DFT results

r²SCAN+rVV10 predicts that Mn<sub>2</sub>Ga<sub>3</sub>Se<sub>6</sub> (space group C2/m) has an average volume per atom of 24 Å³ per atom.
r²SCAN+rVV10 predicts that Nb<sub>5</sub>Se<sub>8</sub> (space group C2/m) has an average volume per atom of 21 Å³ per atom.
r²SCAN+rVV10 gives NaInI<sub>3</sub> (space group R-3) an average volume per atom of 39 Å³ per atom.
r2SCAN meta-GGA predicts that Mn4Al11 (space group P-1) has an average volume per atom of 14 Å³ per atom. In the lab, Mn4Al11 (P-1) shows a volume of 14.45 Å³/atom (diffraction).
r2SCAN meta-GGA predicts that Ca<sub>4</sub>SiS<sub>2</sub> (space group Cmmm) has an average volume per atom of 28 Å³ per atom.
r2SCAN meta-GGA predicts that Cu<sub>2</sub>Ga (space group P-62m) has an average volume per atom of 13 Å³ per atom.
r2SCAN meta-GGA predicts that WNiB (space group Pnma) has an average volume per atom of 10 Å³ per atom.
r²SCAN+rVV10 gives KIr<sub>4</sub>Al<sub>3</sub>As (space group P4/nmm) an average volume per atom of 16 Å³ per atom.
DFT (PBEsol) gives ScPSe (space group Pnma) an average volume per atom of 18 Å³ per atom.
r2SCAN meta-GGA gives WMoC (space group P31m) an average volume per atom of 12 Å³ per atom.
r2SCAN meta-GGA gives MnReO<sub>5</sub> (space group I-4) an average volume per atom of 14 Å³ per atom.
r2SCAN meta-GGA gives SrZrVGeO (space group P4/nmm) an average volume per atom of 17 Å³ per atom.